Simulation summary

crystal & space group & system & functional & remark & result & expt. \\
\hline
ordered Sn₀.₅Si₀.₅O₂ & C2 & - & MACE-MPA-0 (machine-learned potential) & - & lowest optical phonon at the zone centre (negative if imaginary) 73.96 cm⁻¹ & - \\
PbZr₃O₈ & Cmmm & - & DFT (PBE) & - & hole mass (harmonic mean over directions) 1.871 m_e & - \\
Ca₂PbO₄ (calcium orthoplumbate) & Pbam & - & r2SCAN+rVV10 & - & bulk modulus 122 GPa & - \\
CaMg₇Si₄ & P4̄3m & - & MACE-MPA-0+D3(BJ) (machine-learned potential) & - & volume 21.3 Å³ per atom & - \\
scheelite-type AgO₄I & - & - & DFT (PBEsol) & - & lattice constant a 5.295 Å; lattice constant c 11.70 Å; density 6.051 g/cm³; mean distance to the nearest neighbour 1.924 Å; shortest distance between two atoms 1.817 Å & a = 5.381, c = 12.044 Å (tetragonal), density 5.57 g/cm³ \\
In2NAs & R3m & - & DFT (PBEsol) & - & lattice constant a 3.858 Å; lattice constant c 19.77 Å; density 6.227 g/cm³; mean distance to the nearest neighbour 2.289 Å; shortest distance between two atoms 2.158 Å & - \\
CaC₂ (calcium acetylide) & I4/mmm & (001) surface plane, 15.8 Å film & DFT (LDA) & doubtful: it includes the strain energy of another functional's geometry & surface energy 0.93 J/m² & - \\
ordered Hg₀.₅Zn₀.₅F₂ & Cmmm & (100) surface plane, 7.0 Å film & PET-MAD-S 1.6 (machine-learned potential) & - & surface energy 0.37 J/m² & - \\
Mg3CdCu8 & P-4m2 & neutral Mg vacancy (next to 12 Cu and 4 Mg), 24-atom cell & LAK & - & density of states within about 0.4 eV of the Fermi level 0.347 states/eV per atom & - \\
HfSnS2Se2 & P2/m & sheet, 1 layer & DFT (LDA) & doubtful: it includes the strain energy of another functional's geometry & formation energy -0.83 eV per atom & - \\
Si₃GeSn₂ & Imm2 & - & DFT (PBE) & - & formation energy 0.13 eV per atom & - \\
α-SnS & Pnma & sheet, 2 layers & DFT (r2SCAN) & - & electron affinity 3.20 eV & SnS (Pnma): electron affinity 3.65 eV (single crystal, 300 K, XPS and IPES) \\
Ag (elemental silver) & Fm3̄m & (110) surface plane, 5.7 Å film & DFT (LDA) & - & mean distance to the nearest neighbour 2.748 Å; distance between the film's outermost nuclei 4.025 Å; shortest distance between two atoms 2.748 Å & - \\
Hf₃Sb₂S₃ & P6̄2m & (101̄0) surface plane, 6.3 Å film & DFT (PBEsol) & - & work function 3.61 eV & - \\
Hf₄P₂Se₃SCl₂ & - & ultrathin sheet & hybrid DFT (HSE06) & doubtful: it includes the strain energy of another functional's geometry & energy of mixing from Hf2PS2Cl and Hf2PSe2Cl as such sheets 0.737 meV/atom & - \\
ZrSnGeSiO₈ & P1̄ & - & DFT (PBEsol) & doubtful: the cell and its end members may not have kept one structure & energy of mixing from SnGe2SiO8 and Zr2SnSiO8 in the P-1 structure 0.783 meV/atom & - \\
m-zirconium dioxide & - & (001) surface plane, 5.2 Å film & DFT (PBEsol) & - & theoretical band gap 3.96 eV & bulk ZrO2 (P21/c): band gap 5.3 eV \\
HfZrGeSiO₈ & I4̄ & - & DFT (PBE) & doubtful & lattice constant c 10.61 Å & - \\
MoSi & P-6m2 & - & DFT (PBEsol) & - & volume 14.5 Å³ per atom & - \\
orthorhombic perovskite BTO & - & neutral Oᵢ center, 30-atom cell, from the pure elements & revPBE & doubtful: it includes the strain energy of another functional's geometry & formation energy 1.68 eV & - \\
ordered Bi₂Se₁.₅Te₁.₅ & Pm & neutral Vac_{Bi} center (site 6 of 8), 40-atom cell, from the pure elements & PBE+D3(BJ) & - & formation energy 2.21 eV & - \\
PdHf₂ & Fm3̄m & neutral Oᵢ center, 24-atom cell, Hf-rich & DFT (r2SCAN) & - & formation energy -3.34 eV & - \\
HfTiC & Cmmm & (010) surface plane, 7.6 Å film & DFT (r2SCAN) & - & theoretical band gap 0.00 eV & - \\
Ti₂CoNiSi₈ & Cmmm & neutral Ni_{Si} center (next to 2 Co, 4 Si and 2 Ti), 24-atom cell, from the pure elements & DFT (PBEsol) & doubtful: it includes the strain energy of another functional's geometry & formation energy 1.06 eV & - \\